At the TM level, rhombohedral O6SbY3 [R-3] shows a computed band gap of 2.06 eV. At the HSE06 level, the (010) orthorhombic ClO3SeSm surface [Pnma] (7.1 Å film) shows a computed band gap of 3.57 eV. At the r²SCAN+rVV10 level, the (100) monoclinic Fe4Pd2Pt3 surface [C2/m] (8.0 Å film) shows a computed band gap of 0.00 eV. According to HSE06, monoclinic O3Sr2Y [C2/m] has a computed band gap of 0.00 eV. In experiments on bulk HfO2 (monoclinic, P21/c), the band gap is 5.7 eV. According to r²SCAN+D3(BJ), the (110) surface of monoclinic HfO2 [P21/c] (7.2 Å film) has a computed band gap of 4.49 eV. At the HSE06 level, the (110) tetragonal Mo2RhTi2 surface [I4/mmm] (8.8 Å film) shows a computed band gap of 0.00 eV. According to HSEsol, the (010) surface of Pb5SSe2Te2 [C2/m] (4.4 Å film) has a computed band gap of 1.87 eV. According to HSE06, the (110) cubic MoRuVW surface [F-43m] (10.8 Å film) has a computed band gap of 0.00 eV. Measurements on ScSi (Cmcm) find a band gap of 0 eV (metallic, no gap). At the LDA level, CrB-type scandium monosilicide shows a computed band gap of 0.00 eV. According to PBEsol, the (010) orthorhombic IrV5 surface [Cmmm] (12.5 Å film) has a computed band gap of 0.00 eV. At the HSEsol level, the (010) orthorhombic Ca2O4Zr surface [Pbam] (4.9 Å film) shows a computed band gap of 4.58 eV. Experiment gives bulk AgAlO2 (Pna21) a band gap of 2.83 eV. According to HSE06, the (100) surface plane of orthorhombic AgAlO2 (silver aluminum oxide) [Pna21] (5.3 Å film) has a computed band gap of 3.04 eV. According to PBEsol, the (010) monoclinic Sc6SeTe2 surface [C2/m] (7.6 Å film) has a computed band gap of 0.00 eV. According to r²SCAN+D3(BJ), hexagonal Ag3Pd [P63/mmc] has a computed band gap of 0.00 eV. According to BLYP, orthorhombic Ag2CaGeS4 [I222] has a computed band gap of 0.43 eV. According to HSE06, the (100) tetragonal CuLaNiSi2 surface [P4/nmm] (8.2 Å film) has a computed band gap of 0.00 eV. According to AM05, the (001) tetragonal GeNbSc surface [P4/nmm] (14.8 Å film) has a computed band gap of 0.00 eV. At the HSE06 level, the (110) tetragonal ordered LaIn0.5Ga0.5 surface [P4/mmm] (10.7 Å film) shows a computed band gap of 0.00 eV. At the r²SCAN+D3(BJ)-ATM level, the (10-10) trigonal Ga2GeRh2 surface [P-3m1] (7.2 Å film) shows a computed band gap of 0.00 eV. According to HSE06, the (001) tetragonal GeTe4Y5 surface [I4/m] (9.0 Å film) has a computed band gap of 0.00 eV. According to TM, Sr2AgBi [Fm-3m] has a computed band gap of 0.00 eV. According to GAM, the (010) monoclinic ordered Hg0.5Zn0.5S surface [Cm] (9.8 Å film) has a computed band gap of 1.58 eV. At the HSE12s level, tetragonal AsNi5Zn2 [I4/mmm] shows a computed band gap of 0.00 eV. As measured, Se (hexagonal, P3121) has a band gap of 1.74 eV (300 K). According to PBEsol, cubic Se (elemental selenium) [Pm-3m] has a computed band gap of 0.00 eV. At the HSE06 level, the (10-10) surface of ScOsGe [P-62m] (12.0 Å film) shows a computed band gap of 0.00 eV. At the HSE06 level, a slab cut parallel to the (110) plane of Pd2TaZn (about 8 Å thick, with Pt for the outermost Pd) shows a computed band gap of 0.00 eV. According to r²SCAN+D3(BJ)-ATM+SOC, the (10-10) surface of Ti6AuAs2 [P-62m] (12.1 Å film) has a computed band gap of 0.00 eV. According to vdW-DF2, the (100) tetragonal ClO3ScSr2 surface [P4/nmm] (6.1 Å film) has a computed band gap of 2.51 eV. According to r²SCAN-L, tetragonal Br4Cs2InK [I4/mmm] has a computed band gap of 3.08 eV. According to HSE06, tetragonal HfSiTi [P4/nmm] has a computed band gap of 0.00 eV. At the r2SCAN level, the (11-20) rhombohedral F6FrRh surface [R-3] (4.0 Å film) shows a computed band gap of 0.36 eV. At the GLLB-SC level, the (100) tetragonal HgSSe2Zn2 surface [I-4m2] (8.0 Å film) shows a computed band gap of 2.04 eV.